Benchmark for Ho2O2S (P-3m1)

Lattice constant a. Calculations give 3.745 Å with DFT (PBEsol). In the lab it is 3.781 Å (powder XRD) and 3.782 Å (La2O3 type).

Lattice constant c. Calculations give 6.513 Å with DFT (PBEsol). In the lab it is 6.573 Å (powder XRD) and 6.58 Å (La2O3 type).

Density. Calculations give 8.2 g/cm³ with r2SCAN+rVV10, 8.15 g/cm³ with r2SCAN meta-GGA and 8.248 g/cm³ with DFT (PBEsol). In the lab it is 8.02 g/cm³ (X-ray).